Task: estimate the PBEsol result for MoN (Pnma) (-0.8% uniaxial strain parallel to [001]).
Answer: cell volume per atom 9.8 Å^3/atom
When unstrained MoN (P63mc) is measured, the volume is 10.01 Å³/atom (diffraction).

Task: estimate the r²SCAN result for CrNiW (Imma) (-1% equibiaxial strain in (010)).
Answer: cell volume per atom 12.3 Å^3/atom

Task: estimate the r²SCAN result for Pt3Ni (P4/mmm).
Answer: cell volume per atom 14.3 Å^3/atom

Q: What does r²SCAN give for hexagonal Al4C4Si (-1% equibiaxial strain in (0001))?
A: The cell volume per atom is 11.0 Å^3/atom.
Experimentally, unstrained Al4C4Si (P63mc) has a volume of 11.20 Å³/atom (298 K, diffraction).

Task: estimate the PBEsol result for B8Fe7Mn (Cm).
Answer: cell volume per atom 7.8 Å^3/atom

Q: What does PBEsol give for Ni3Sn4 (C2/m)?
A: The cell volume per atom is 17.5 Å^3/atom.
Measurements on Ni3Sn4 (C2/m) find a volume of 17.86 Å³/atom (diffraction).

Q: What does r²SCAN give for ordered Ti0.0625Zr0.9375 (Pm-3m)?
A: The cell volume per atom is 22.7 Å^3/atom.

Task: estimate the r²SCAN result for FeIrSi2Y (I-4m2) (+2% equibiaxial strain in (001)).
Answer: cell volume per atom 16.1 Å^3/atom

Task: estimate the rigid-ion Morse (force field) result for BaCoO2 (Cmme) (+1.5% equibiaxial strain in (010)).
Answer: cell volume per atom 15.6 Å^3/atom
As measured, unstrained BaCoO2 (P3121) has a volume of 16.62 Å³/atom (diffraction).

Task: estimate the PBEsol result for CaO3Tl (Pm-3m).
Answer: cell volume per atom 14.6 Å^3/atom

Q: What does r²SCAN give for CrFe3Nb2 (P63/mmc) (+2.4% uniaxial strain parallel to [0001]) (remark: doubtful)?
A: The cell volume per atom is 13.9 Å^3/atom.

Q: What does r²SCAN give for Ba2Ga7Sn (P-4m2)?
A: The cell volume per atom is 23.6 Å^3/atom.

Task: estimate the HSE06+D3 result for ordered Mg0.5Cd0.5GeO2 (Pmm2).
Answer: cell volume per atom 14.5 Å^3/atom

Task: estimate the rMS-RPBEl result for Nb5Pt2 (I4/mmm).
Answer: cell volume per atom 17.2 Å^3/atom

Task: estimate the SevenNet-0 (machine-learned potential) result for ordered SrS0.25Se0.75 (P4/mmm).
Answer: cell volume per atom 30.4 Å^3/atom

Q: What does LDA give for In2PSb (P-4m2) (at 3 GPa)?
A: The cell volume per atom is 22.3 Å^3/atom.

Task: estimate the r²SCAN result for AgAuF5 (P-1).
Answer: cell volume per atom 15.2 Å^3/atom

Q: What does r²SCAN give for BaCrO4 (I41/a) (-1% uniaxial strain along [100])?
A: The cell volume per atom is 15.7 Å^3/atom.
Experimentally, unstrained BaCrO4 (Pnma) has a volume of 15.38 Å³/atom (diffraction).

Task: estimate the PBEsol result for Sr2Au4AgSn3 (P-4m2) (+1% biaxial strain in the (001) plane).
Answer: cell volume per atom 24.2 Å^3/atom

Q: What does r2SCAN+D3(BJ) give for FePtSe (P-3m1)?
A: The cell volume per atom is 17.9 Å^3/atom.

Q: What does SevenNet-l3i5 (machine-learned potential) give for B2BaBe2F2O6Zn (P-3) (pressure: 4 GPa)?
A: The cell volume per atom is 10.0 Å^3/atom.

Q: What does PET-MAD-S 1.6 (machine-learned potential) give for Ge2SnTe4 (C2/m) (-2.4% biaxial strain in the (001) plane)?
A: The cell volume per atom is 29.9 Å^3/atom.

Task: estimate the LDA+U result for CrK3O8 (I-42m).
Answer: cell volume per atom 13.0 Å^3/atom
In experiments on it, the volume is 14.14 Å³/atom (173 K, diffraction).

Q: What does HSE06 give for Ga2HfMgO6 (R3) (+1.5% uniaxial strain parallel to [0001])?
A: The cell volume per atom is 10.6 Å^3/atom.

Task: estimate the MACE-MPA-0 (machine-learned potential) result for CuNpOSb (P4/nmm).
Answer: cell volume per atom 18.4 Å^3/atom

Q: What does rVV10 give for C18H10F3NO6S4 (P-1)?
A: The cell volume per atom is 11.4 Å^3/atom.
As measured, it has a volume of 11.74 Å³/atom (300 K, diffraction).

Task: estimate the PET-MAD-S 1.6 (machine-learned potential) result for Ag2O4Sc (I41/a) (+1.5% uniaxial strain parallel to [001]).
Answer: cell volume per atom 11.6 Å^3/atom

Task: estimate the LDA result for HgO (P63mc) (remark: doubtful).
Answer: cell volume per atom 16.3 Å^3/atom
When HgO (Imm2) is measured, the volume is 16.13 Å³/atom (diffraction).

Q: What does PBEsol give for Mg2HgCdTe4 (P3m1)?
A: The cell volume per atom is 33.9 Å^3/atom.

Q: What does vdW-DF2 give for NbO6ScSr2 (I4/m)?
A: The cell volume per atom is 14.0 Å^3/atom.

Q: What does PBEsol give for C8CoRu3Sc4 (I-42m) (pressure: 6 GPa)?
A: The cell volume per atom is 10.8 Å^3/atom.

Task: estimate the TM result for L10 FePt (P4/mmm).
Answer: cell volume per atom 13.5 Å^3/atom
Experimentally, it has a volume of 13.70 Å³/atom (diffraction).